Calculated properties

## MoO3 [Pmc21]
r²SCAN results
K_0: 32 GPa

## Mn₄Sr₇O₁₅ [I4/mmm]
r2SCAN+U results
K_0: 145 GPa

## Ca4Gd4Ti4Ta3NbO28 [P2/m]
r²SCAN results
K_0: 180 GPa

## CuCd2GaS4 [Cm]
r²SCAN results
K_0: 64 GPa

## PbSn2O6 [Pbcn]
r²SCAN results
K_0: 176 GPa

## 2H-MoSe₂ [P6₃/mmc]
r2SCAN+rVV10 results
K_0: 48 GPa
experiment: bulk modulus 45.7 GPa (2H, high-pressure X-ray diffraction)

## Au₃K₂RbP₂ [R-3m]
r2SCAN+rVV10 results
K_0: 30 GPa

## BaCo₂As₂O₈ [R-3]
r2SCAN+U results
K_0: 67 GPa

## PtTl₂SiS₄ [I4/mcm]
r2SCAN+rVV10 results
K_0: 41 GPa

## Ga₂Se₅ [P2₁2₁2]
r2SCAN+rVV10 results
K_0: 29 GPa

## monoclinic MoO2 [P21/c]
GGA-PBEsol results
K_0: 280 GPa

## Bi4TaV3O16 [C2]
r2SCAN+U results
K_0: 114 GPa

## Mo2O5Cl2 [Cmc21]
r²SCAN results
K_0: 14 GPa

## V4NiB4 [Immm]
r²SCAN results
K_0: 273 GPa

## VTiC₂ [R-3m]
GGA-PBEsol results
K_0: 299 GPa

## SnRaF₆ [R-3]
r²SCAN results
K_0: 39 GPa